Computed values

ordered Sr₀.₅Ca₀.₅S₀.₅Te₀.₅ (R3m) / PW91 (remark: doubtful: it includes the strain energy of another functional's geometry) / formation enthalpy -2.0 eV/atom
Mg1 O2 (Pa3̄), neutral point defect Liᵢ, 24-atom cell, Mg-rich / DFT-r2SCAN / energy of formation 1.8 eV
ordered Hf₀.₂₅Zr₀.₂₅Ti₀.₅N (C2/m), neutral point defect V_Zr, 32-atom cell, from the pure elements / DFT-r2SCAN / energy of formation 2.0 eV
D03 Mg₃La, point defect Ca_La, 1 in 8 / DFT-r2SCAN (remark: doubtful: it includes the strain energy of another functional's geometry) / substitution energy E_sub 0.4 eV
La1 Zn2 (Fd3̄m), neutral point defect Hᵢ, 24-atom cell, Zn-rich / DFT-PBE (remark: doubtful) / energy of formation 0.0 eV
Ti4VCrC4 (C2/m), neutral Ti vacancy (site 1 of 2), 30-atom cell, from the pure elements / PET-OMat-S (machine-learned potential) / energy of formation 3.9 eV
Ge1 I3 Na1 (P2₁/m), 2D sheet, 2 layers / optB86b-vdW / electron affinity 3.5 eV
ordered W₀.₅Mo₀.₅S₂ (P6̄m2), neutral point defect Fᵢ, 24-atom cell / PBE+D3(BJ) / calculated largest energy gap near the Fermi level 0.723 eV / calculated highest occupied to lowest unoccupied eigenvalue gap 0.000 eV [experimental value: undoped W0.5Mo0.5S2 (alloy, P63/mmc): band gap = 1.4 eV (photoluminescence at ambient conditions)]
HgMg5S4Se2 (Cm) / r2SCAN+D4 / CBM effective mass 0.26 m₀
Pb1 S1 Se1 Sn1 (R3m) / DFT-PBEsol / G_H 32.18 GPa / VRH Young's modulus 81.29 GPa / elastic modulus C11 97.81 GPa / elastic modulus C12 29.29 GPa / elastic modulus C13 44.58 GPa / elastic modulus C33 82.57 GPa
H1 Ni1 (Fm3̄m) / DFT-r2SCAN / unit cell dimension a 3.681 Å / theoretical density 7.949 g/cc / average nearest-neighbor distance 1.841 Å / smallest interatomic separation 1.841 Å [experimental value: a = 3.732 Å (powder, 100 K, X-ray diffraction)]
ordered LiIn₀.₅Ga₀.₅Se₂ (Pm) / DFT-PBE / theoretical density 4.167 g/cc / average nearest-neighbor distance 2.455 Å / mean In–neighbor distance (4 nearest neighbors) 2.666 Å / mean Ga–neighbor distance (4 nearest neighbors) 2.514 Å
Ge2 Pd1 Pt1 (Pmn2₁) / DFT-r2SCAN / density of states N(E) averaged over approximately E_F ± 0.2 eV 0.246 states/eV per atom
Ti, (0001) slab, about 12 Å thick / DFT-PBEsol / density of states N(E) averaged over approximately E_F ± 0.2 eV 1.415 states/eV per atom
(101)-oriented tetragonal Fe₂B surface, 6.4 Å film / r2SCAN+rVV10 / total magnetic moment per atom 1.6 μ_B/atom
ordered Ga₀.₅Al₀.₅N (Pmc2₁) / DFT-PBE / unit cell dimension a 3.175 Å / cell length b 5.490 Å / cell length c 5.145 Å / theoretical density 4.619 g/cc / average nearest-neighbor distance 1.919 Å / smallest interatomic separation 1.902 Å